* Co₂PaSi₂ (#139): r2SCAN enthalpy of formation -0.71 eV per atom
* AgLi₂AsSe₄ (#121): PBEsol cell volume per atom 23.4 Å3/atom
* Mn₂SrP₂ (#139): r2SCAN+rVV10 cell volume per atom 19.4 Å3/atom
* CuCs₂F₆ (#139): r2SCAN+rVV10 maximum local moment m_max 0.52 μ_B, Js 0.07 T, min(E_non-FM) − EFM 0.0 meV per magnetic atom
* AlTl₂LiCl₆ (#225): HSE06 theoretical minimum direct band gap 5.18 eV
* Fe₅Na₃O₉ (#4): r2SCAN+U cell volume per atom 14.0 Å3/atom; vs measured: Fe5Na3O9 (C2/c): volume 12.59 Å³/atom (diffraction)
* TaWS4 (Pm): r2SCAN+rVV10 enthalpy of formation -1.05 eV per atom
* C-type AlP₃O₉: r2SCAN+rVV10 total magnetic moment per atom 0.00 Bohr magnetons per atom
* GeS₂ (#43): r2SCAN enthalpy of formation -0.40 eV per atom; vs measured: GeS2 (P21/c): formation enthalpy -125 kJ/mol, or -0.431 eV per atom (at 298 K, by fluorine bomb calorimetry)
* D022 TaPd3 (I4/mmm): r2SCAN density ρ 13.68 g/cc, cohesive energy (E_coh) 5.55 eV per atom, density of states at the Fermi level 0.33 per eV per atom
* Lu₂CSe (#166): rev-vdW-DF2 total magnetic moment per atom 0.00 Bohr magnetons per atom
* BiTlCs₂Cl₆ (#225): r2SCAN total magnetic moment per atom 0.00 Bohr magnetons per atom